Computed values

ordered MgSe0.75Te0.25 (Cm), neutral Mg vacancy defect (v_Mg) (site 1 of 4), simulation box of 32 atoms
functional: PBEsol
remark: doubtful: the moment doesn't fit the electron count, so bands are partly filled on this k-mesh
calculated widest gap near the Fermi level: 1.781 eV
calculated gap between filled and empty levels: 0.000 eV

ScInO3 (R32)
functional: LDA
remark: doubtful: it includes the strain energy of another functional's geometry
energy of formation: -2.86 eV/atom

Al4SiO8(001) surface (C2/m), t_film = 7.4 Å
functional: RPBE
calculated smallest direct gap: 2.506 eV
lab value: bulk Al4SiO8 (mullite, Pbam): band gap = 7.7 eV (single crystal, electron energy loss)

low cristobalite (silica), B at the Si position (B_Si), 1/8 substitution
functional: revPBE+D3(BJ)
net spin moment of the cell: 1 μB
largest spin moment on one atom: 0.199 μB

MgZnHf2O6 (R3)
functional: PBE
static permittivity: 24.3

CsAg4Se3 (P4/mmm), N at the Se position (N_Se) (4-fold site), 1/12 substitution
functional: LDA
density of states within about 0.4 eV of the Fermi level: 0.445 states/eV per atom

ScTeI, sheet
functional: TPSS
calculated widest gap near the Fermi level: 1.460 eV
calculated gap between filled and empty levels: 1.460 eV

In3GaTe2Se2 (P3m1), neutral In antisite on the Te site (In_Te) (next to 3 In), simulation box of 32 atoms
functional: BLYP+D3
remark: doubtful
net spin moment of the cell: 0.245 μB
largest spin moment on one atom: 0.031 μB

palladium diarsenide (PdAs2) (Pa-3)
functional: LDA
density of states within about 0.4 eV of the Fermi level: 0.215 states/eV per atom

AlNbCSi (R3m), neutral Al antisite on the Si site (Al_Si), 28-atom host supercell, chemical potentials taken from the elemental phases
functional: PBEsol
defect formation energy: 0.10 eV

HfNbCN (R3m), neutral C vacancy, 28-atom cell
functional: PBE
density of states within about 0.4 eV of the Fermi level: 0.364 states/eV per atom

ordered Mg0.875Zn0.125O (P2/m), F at the O position (F_O) (site 4 of 4), 1/16 substitution
functional: r2SCAN
lattice constant a: 5.208 Å
lattice constant b: 3.006 Å
lattice constant c: 9.969 Å
mean distance from the doped site to its 6 nearest neighbours: 2.216 Å
change in volume per atom: 3.280 %

ordered CdSe0.8Te0.2 (I-4m2)
functional: PBE
bulk modulus: 43 GPa

cinnabar-type mercury selenide(10-10) surface (P3_121), t_film = 13.5 Å
functional: PBEsol
surface energy: 0.34 J/m2

bct indium(100) surface, t_film = 15.4 Å
functional: PBEsol
calculated band gap: 0.00 eV
lab value: bulk In (I4/mmm): band gap = 0 eV (a metal, no gap)

rhombohedral bismuth
functional: r2SCAN+rVV10
density of states within about 0.2 eV of the Fermi level: 0.064 states/eV per atom

SnPtS2Se2 (Pm), sheet, 2 layers
functional: PBE+D3(BJ)
cleavage energy: 0.49 J/m2

MgCuAl2(001) surface (Cmcm), t_film = 14.1 Å
functional: PBEsol
calculated band gap: 0.00 eV

GaBPAs (R3m), S at the As position (S_As), 1/7 substitution
functional: r2SCAN
lattice constant a: 3.567 Å
lattice constant c: 18.16 Å
mean distance from the doped site to its 4 nearest neighbours: 2.240 Å
change in volume per atom: -1.729 %

FeNiCl4 (C2/m), sheet, 2-layer stack
functional: LDA
net moment: 1.00 μB/atom

CsYHgS3 (Cmcm)
functional: PBEsol
energy of formation: -1.34 eV/atom

InGa2As3(010) surface (Cmc2_1), t_film = 7.1 Å
functional: HSE06@PBE
calculated smallest direct gap: 1.691 eV

CuAl3 (C2/m)
functional: RPBE
density of states within about 0.4 eV of the Fermi level: 0.336 states/eV per atom

Sc2AlInN4 (Cm)
functional: PBEsol
static permittivity: 41.2

hexagonal close-packed nickel
functional: PBE
volume: 10.9 Å³/atom
lab value: Ni (Fm-3m): volume = 10.94 Å³/atom (diffraction)

SnGeSi (Pmm2)
functional: r2SCAN
lattice constant a: 4.139 Å
lattice constant b: 4.170 Å
lattice constant c: 17.75 Å

WGeSi (Cmcm), neutral W vacancy defect (v_W), simulation box of 36 atoms
functional: PBEsol
density of states within about 0.4 eV of the Fermi level: 0.166 states/eV per atom

CrSBr (Pmmn), sheet, 1 layer
functional: rev-vdW-DF2
largest spin moment on one atom: 2.886 μB

PdNiGeSi (Pmm2)
functional: PBEsol
bulk modulus: 163 GPa

Au4Pd2InBi (P4/mmm)
functional: PBEsol
density of states within about 0.4 eV of the Fermi level: 0.407 states/eV per atom
energy of mixing from Au2PdIn and Au2PdBi in the P4/mmm structure: 17.91 meV/atom

HgCdSeTe (Pmm2), Sb at the Te position (Sb_Te), dopant: Sb, 12.5%
functional: r2SCAN
lattice constant a: 4.505 Å
lattice constant b: 4.509 Å
lattice constant c: 6.341 Å
mean distance from the doped site to its 4 nearest neighbours: 2.732 Å
change in volume per atom: -0.239 %

MnP, (001) film, about 9 Å thick, with B for the outermost P
functional: PBE
net moment: 0.73 μB/atom